First-principles data

- FePt3Zn2 (P4/mmm): hybrid DFT (HSE06) cell volume per atom 14 A^3/atom
- tetragonal MgIn$_{2}$SiN$_{4}$ (#121): M06-SX cell volume per atom 13 A^3/atom
- Au2GaGe2 (Cmc21): DFT (PBEsol) cell volume per atom 20 A^3/atom
- trigonal CuAg$_{3}$Au$_{3}$In$_{3}$ (#156): DFT (PBEsol) cell volume per atom 19 A^3/atom
- tetragonal AgCu$_{2}$AsTe$_{4}$ (#121): SG4 cell volume per atom 27 A^3/atom
- orthorhombic Ag$_{2}$HgSiS$_{4}$ (#31), -1.5% biaxial strain in the (001) plane: DFT (r2SCAN) cell volume per atom 22 A^3/atom
- orthorhombic CrCo$_{4}$Ga$_{3}$ (#47): DFT (PBEsol) cell volume per atom 12 A^3/atom
- tetragonal BaMg$_{2}$AgSi (#107), +3% biaxial strain in the (001) plane: DFT (PBEsol) cell volume per atom 25 A^3/atom
- tetragonal CoNi$_{6}$Sb (#123): DFT (r2SCAN) cell volume per atom 12 A^3/atom
- tetragonal MgGeAs$_{2}$ (#122): DFT (r2SCAN) cell volume per atom 25 A^3/atom
- trigonal InGaP$_{2}$ (#156), +1.5% biaxial strain in the (0001) plane: GFN1-xTB (tight binding) cell volume per atom 25 A^3/atom
- tetragonal CClN (#107), at 1.5 GPa: HSE06+D3 cell volume per atom 21 A^3/atom [measured: CClN (Pmmn) at ambient pressure: volume 21.63 Å³/atom (diffraction)]
- InPbIO6 (P312): hybrid DFT (HSE06) cell volume per atom 15 A^3/atom
- monoclinic Ag$_{4}$Ge$_{2}$S$_{4}$TeSe (#8), +2% biaxial strain in the (001) plane: DFT (r2SCAN) cell volume per atom 25 A^3/atom
- triclinic C$_{28}$H$_{26}$N$_{4}$S$_{4}$ (#2), at 3 GPa: rVV10 (remark: doubtful: the cell isn't fully relaxed) cell volume per atom 9 A^3/atom [measured: C28H26N4S4 (P-1) at ambient pressure: volume 10.55 Å³/atom (133 K, diffraction)]
- MoAu5 (P2/m), +1.6% biaxial strain in the (001) plane: EAM (force field) cell volume per atom 17 A^3/atom
- trigonal Nb$_{2}$Mo$_{2}$CN$_{3}$ (#156), at 3 GPa: DFT (r2SCAN) cell volume per atom 11 A^3/atom
- Cu3AsTe4 (I-42m): SOGGA cell volume per atom 26 A^3/atom
- rhombohedral CdHg$_{3}$Se$_{2}$Te$_{2}$ (#160), at 2 GPa: DFT (r2SCAN) cell volume per atom 31 A^3/atom
- La2Y3LuO9 (P3m1), -0.8% biaxial strain in the (10-10) plane: hybrid DFT (HSE06) cell volume per atom 14 A^3/atom
- tetragonal Sr$_{5}$CaAl$_{4}$ (#123): DFT (PBEsol) cell volume per atom 33 A^3/atom
- monoclinic In$_{5}$AlP$_{6}$ (#6): MACE-MPA-0 (machine-learned potential) cell volume per atom 26 A^3/atom
- cubic Ca$_{3}$ZnO (#221): PET-OMat-S (machine-learned potential) cell volume per atom 23 A^3/atom
- trigonal GaBP$_{2}$ (#156), +1.6% biaxial strain in the (11-20) plane: DFT-LDA cell volume per atom 16 A^3/atom
- rhombohedral Lu$_{8}$O$_{8}$H$_{7}$F (#160), at 20 GPa: r2SCAN+SOC cell volume per atom 10 A^3/atom
- GaAlSb2 (Cm): AM05 (remark: doubtful: it relaxed to a cell whose proportions differ from the given one's by over 8%) cell volume per atom 23 A^3/atom
- trigonal CoNi$_{4}$Al$_{5}$ (#156), at 2 GPa: DFT (PBEsol) cell volume per atom 12 A^3/atom
- orthorhombic HfPd$_{2}$Cu (#59): DFT (r2SCAN) cell volume per atom 15 A^3/atom
- rhombohedral Ca$_{3}$NiMnO$_{6}$ (#167), -1.2% biaxial strain in the (11-20) plane: DFT (PBEsol) (remark: not the ground state) cell volume per atom 11 A^3/atom
- tetragonal CuAsN$_{2}$ (#122): DFT (r2SCAN) cell volume per atom 11 A^3/atom
- delafossite ScCuO$_{2}$ (#166), +4.5% biaxial strain in the (11-20) plane: PET-MAD-S 1.6 (machine-learned potential) cell volume per atom 13 A^3/atom [measured: unstrained ScCuO2 (R-3m): volume 12.75 Å³/atom (diffraction)]
- CdInPS (R3m): hybrid DFT (HSE06) cell volume per atom 26 A^3/atom